First-principles data

Li2UPuN4 (I-4m2) was studied in r2SCAN shifted to the HSE06 gap, where its refractive index in the long-wavelength limit equals 2.87, its high-frequency dielectric constant equals 8.22, its n(589 nm) equals 3.31, its Δn (long-wavelength limit) equals 0.079, its birefringence (λ = 589 nm) equals 0.178 and its direct absorption onset at α = 1 μm⁻¹ equals 2.34 eV.
Within r2SCAN shifted to the HSE06 gap, Bi4Mg(P2O7)4 (P1) is found to have a refractive index in the long-wavelength limit of 1.83, a high-frequency dielectric constant of 3.34, a n(589 nm) of 1.82, a Δn (long-wavelength limit) of 0.061, a birefringence (λ = 589 nm) of 0.099 and a direct absorption onset at α = 1 μm⁻¹ of 1.24 eV.
C18H18AuN6NaO2S6 (P-1) was studied in r2SCAN+rVV10 shifted to the HSE06 gap, where its refractive index in the long-wavelength limit equals 2.03, its high-frequency dielectric constant equals 4.11, its n(589 nm) equals 2.30, its Δn (long-wavelength limit) equals 0.823, its birefringence (λ = 589 nm) equals 1.345 and its direct absorption onset at α = 1 μm⁻¹ equals 2.37 eV.
Within r2SCAN shifted to the HSE06 gap, Tl3Ca2HgF9 (P-3m1) is found to have a refractive index in the long-wavelength limit of 1.71, a high-frequency dielectric constant of 2.92, a n(589 nm) of 1.74, a Δn (long-wavelength limit) of 0.003, a birefringence (λ = 589 nm) of 0.003 and an Abbe value of 37.
K4La3ScS8 (R-3m) was studied in r2SCAN+rVV10 shifted to the HSE06 gap, where its refractive index in the long-wavelength limit equals 2.18, its high-frequency dielectric constant equals 4.73, its n(589 nm) equals 2.29, its Δn (long-wavelength limit) equals 0.127, its birefringence (λ = 589 nm) equals 0.163 and its Abbe value equals 13.
Within r2SCAN shifted to the HSE06 gap + SOC, Rb2CaI2Br2 (I4/mmm) is found to have a refractive index in the long-wavelength limit of 1.75, a high-frequency dielectric constant of 3.06, a n(589 nm) of 1.79, a Δn (long-wavelength limit) of 0.025, a birefringence (λ = 589 nm) of 0.030 and an Abbe value of 27.
Within r2SCAN+rVV10 shifted to the HSE06 gap, C14H6Br2S4 (P21/c) is found to have a refractive index in the long-wavelength limit of 2.20, a high-frequency dielectric constant of 4.84, a n(589 nm) of 2.61, a Δn (long-wavelength limit) of 0.896, a birefringence (λ = 589 nm) of 1.689 and a direct absorption onset at α = 1 μm⁻¹ of 2.53 eV.
GeAsS (Pnna) was studied in r2SCAN+rVV10 shifted to the HSE06 gap, where its refractive index in the long-wavelength limit equals 2.84, its high-frequency dielectric constant equals 8.07, its n(589 nm) equals 3.14, its Δn (long-wavelength limit) equals 0.121, its birefringence (λ = 589 nm) equals 0.133 and its Abbe value equals 6.5.
Within r2SCAN shifted to the HSE06 gap, TbDyO2Se (P3m1) is found to have a refractive index in the long-wavelength limit of 2.25, a high-frequency dielectric constant of 5.05, a n(589 nm) of 2.32, a Δn (long-wavelength limit) of 0.035, a birefringence (λ = 589 nm) of 0.036 and an Abbe value of 24.
Within r2SCAN+rVV10 shifted to the HSE06 gap, K2Cu2Cl7 (P-1) is found to have a refractive index in the long-wavelength limit of 2.99, a high-frequency dielectric constant of 8.95, a n(589 nm) of 1.37, a Δn (long-wavelength limit) of 2.136, a birefringence (λ = 589 nm) of 0.743 and a direct absorption onset at α = 1 μm⁻¹ of 0.84 eV.
Within r2SCAN+rVV10 shifted to the HSE06 gap, Cs2PdBrCl3 (Amm2) is found to have a refractive index in the long-wavelength limit of 1.71, a high-frequency dielectric constant of 2.93, a n(589 nm) of 1.75, a Δn (long-wavelength limit) of 0.182, a birefringence (λ = 589 nm) of 0.218 and an Abbe value of 24.
C22H14N2 (P-1) was studied in r2SCAN+rVV10 shifted to the HSE06 gap, where its refractive index in the long-wavelength limit equals 1.90, its high-frequency dielectric constant equals 3.62, its n(589 nm) equals 2.01, its Δn (long-wavelength limit) equals 0.780, its birefringence (λ = 589 nm) equals 0.953 and its direct absorption onset at α = 1 μm⁻¹ equals 3.38 eV.
TlPb2LaS4 (P2/m) was studied in r2SCAN shifted to the HSE06 gap + SOC, where its refractive index in the long-wavelength limit equals 3.27, its high-frequency dielectric constant equals 10.7, its n(589 nm) equals 3.74, its Δn (long-wavelength limit) equals 0.077, its birefringence (λ = 589 nm) equals 0.113 and its direct absorption onset at α = 1 μm⁻¹ equals 1.00 eV.
In the lab, Bi2Te3 (R-3m) shows a refractive index of 9.2 and an electronic permittivity of 85 (single crystal, in the basal plane, infrared optics). Within r2SCAN+rVV10 shifted to the HSE06 gap, bismuth telluride (Bi2Te3) (Fmm2) is found to have a refractive index in the long-wavelength limit of 4.44, a high-frequency dielectric constant of 19.8, a n(589 nm) of 6.47, a Δn (long-wavelength limit) of 0.236, a birefringence (λ = 589 nm) of 0.152 and a direct absorption onset at α = 1 μm⁻¹ of 1.28 eV.
Within r2SCAN+U shifted to the HSE06 gap, MgCoCr4O8 (F-43m) is found to have a refractive index in the long-wavelength limit of 2.05, a high-frequency dielectric constant of 4.19, a n(589 nm) of 2.09, an Abbe value of 31, a direct absorption onset at α = 1 μm⁻¹ of 4.59 eV and a calculated absorption edge offset above Eg of 0.19 eV.
Within r2SCAN+U shifted to the HSE06 gap, LaMoO4 (P4/nbm) is found to have a refractive index in the long-wavelength limit of 2.21, a high-frequency dielectric constant of 4.90, a n(589 nm) of 2.29, a Δn (long-wavelength limit) of 0.087, a birefringence (λ = 589 nm) of 0.081 and a direct absorption onset at α = 1 μm⁻¹ of 3.14 eV.
CmS2Br2 (C2/m) was studied in r2SCAN+rVV10 shifted to the HSE06 gap, where its refractive index in the long-wavelength limit equals 2.04, its high-frequency dielectric constant equals 4.18, its n(589 nm) equals 2.18, its Δn (long-wavelength limit) equals 0.160, its birefringence (λ = 589 nm) equals 0.203 and its direct absorption onset at α = 1 μm⁻¹ equals 2.29 eV.
SrY2RhO6 (P21/c) was studied in r2SCAN shifted to the HSE06 gap, where its refractive index in the long-wavelength limit equals 2.19, its high-frequency dielectric constant equals 4.80, its n(589 nm) equals 2.11, its Δn (long-wavelength limit) equals 0.185, its birefringence (λ = 589 nm) equals 0.520 and its direct absorption onset at α = 1 μm⁻¹ equals 1.89 eV.
Within r2SCAN shifted to the HSE06 gap, LuBiCd2O6 (R-3) is found to have a refractive index in the long-wavelength limit of 2.15, a high-frequency dielectric constant of 4.62, a n(589 nm) of 2.26, a Δn (long-wavelength limit) of 0.022, a birefringence (λ = 589 nm) of 0.017 and a direct absorption onset at α = 1 μm⁻¹ of 2.75 eV.
Co(SO4)2 (C2/m) was studied in r2SCAN+U+rVV10 shifted to the HSE06 gap, where its refractive index in the long-wavelength limit equals 2.19, its high-frequency dielectric constant equals 4.79, its n(589 nm) equals 2.74, its Δn (long-wavelength limit) equals 0.850, its birefringence (λ = 589 nm) equals 1.885 and its direct absorption onset at α = 1 μm⁻¹ equals 2.44 eV.
Within r2SCAN+U shifted to the HSE06 gap, MnV3(PO4)4 (Pm) is found to have a refractive index in the long-wavelength limit of 2.30, a high-frequency dielectric constant of 5.28, a n(589 nm) of 1.74, a Δn (long-wavelength limit) of 0.359, a birefringence (λ = 589 nm) of 0.614 and a direct absorption onset at α = 1 μm⁻¹ of 1.08 eV.
Within r2SCAN+rVV10 shifted to the HSE06 gap, C20H10CoN12 (P-1) is found to have a refractive index in the long-wavelength limit of 1.75, a high-frequency dielectric constant of 3.08, a n(589 nm) of 1.79, a Δn (long-wavelength limit) of 0.293, a birefringence (λ = 589 nm) of 0.312 and an Abbe value of 28.
LiGa(SeO4)2 (C2/m) was studied in r2SCAN shifted to the HSE06 gap, where its refractive index in the long-wavelength limit equals 1.77, its high-frequency dielectric constant equals 3.15, its n(589 nm) equals 1.80, its Δn (long-wavelength limit) equals 0.036, its birefringence (λ = 589 nm) equals 0.037 and its Abbe value equals 47.
Within r2SCAN shifted to the HSE06 gap, PuS2O9 (P-1) is found to have a refractive index in the long-wavelength limit of 1.74, a high-frequency dielectric constant of 3.02, a n(589 nm) of 1.77, a Δn (long-wavelength limit) of 0.149, a birefringence (λ = 589 nm) of 0.138 and an Abbe value of 23.
Within r2SCAN+rVV10 shifted to the HSE06 gap, Lu(HSeO3)(SeO3)·2H2O (P212121) is found to have a refractive index in the long-wavelength limit of 1.76, a high-frequency dielectric constant of 3.09, a n(589 nm) of 1.78, a Δn (long-wavelength limit) of 0.039, a birefringence (λ = 589 nm) of 0.042 and an Abbe value of 46.
Within r2SCAN shifted to the HSE06 gap, LiMo2SbO8 (C2/c) is found to have a refractive index in the long-wavelength limit of 2.33, a high-frequency dielectric constant of 5.44, a n(589 nm) of 2.45, a Δn (long-wavelength limit) of 0.212, a birefringence (λ = 589 nm) of 0.246 and an Abbe value of 14.
RbTlFe2Cl8 (C2/m) was studied in r2SCAN+U+rVV10 shifted to the HSE06 gap, where its refractive index in the long-wavelength limit equals 1.79, its high-frequency dielectric constant equals 3.19, its n(589 nm) equals 1.85, its Δn (long-wavelength limit) equals 0.057, its birefringence (λ = 589 nm) equals 0.068 and its Abbe value equals 14.
Cs2ThCl4F2 (C2/m) was studied in r2SCAN+rVV10 shifted to the HSE06 gap, where its refractive index in the long-wavelength limit equals 1.66, its high-frequency dielectric constant equals 2.75, its n(589 nm) equals 1.68, its Δn (long-wavelength limit) equals 0.065, its birefringence (λ = 589 nm) equals 0.072 and its Abbe value equals 48.
Cu6Zn3Sn3Se4S8 (Cm) was studied in r2SCAN shifted to the HSE06 gap, where its refractive index in the long-wavelength limit equals 2.93, its high-frequency dielectric constant equals 8.60, its n(589 nm) equals 3.13, its Δn (long-wavelength limit) equals 0.147, its birefringence (λ = 589 nm) equals 0.455 and its direct absorption onset at α = 1 μm⁻¹ equals 0.96 eV.
KCoNpCl6 (P312) was studied in r2SCAN+U+rVV10 shifted to the HSE06 gap, where its refractive index in the long-wavelength limit equals 1.71, its high-frequency dielectric constant equals 2.92, its n(589 nm) equals 1.74, its Δn (long-wavelength limit) equals 0.060, its birefringence (λ = 589 nm) equals 0.076 and its direct absorption onset at α = 1 μm⁻¹ equals 2.73 eV.
PrYNBr3 (C2/m) was studied in r2SCAN+rVV10 shifted to the HSE06 gap, where its refractive index in the long-wavelength limit equals 2.07, its high-frequency dielectric constant equals 4.27, its n(589 nm) equals 2.13, its Δn (long-wavelength limit) equals 0.061, its birefringence (λ = 589 nm) equals 0.073 and its Abbe value equals 21.
K3Tl3CdF8 (R-3m) was studied in r2SCAN shifted to the HSE06 gap, where its refractive index in the long-wavelength limit equals 1.67, its high-frequency dielectric constant equals 2.77, its n(589 nm) equals 1.70, its Δn (long-wavelength limit) equals 0.017, its birefringence (λ = 589 nm) equals 0.026 and its Abbe value equals 26.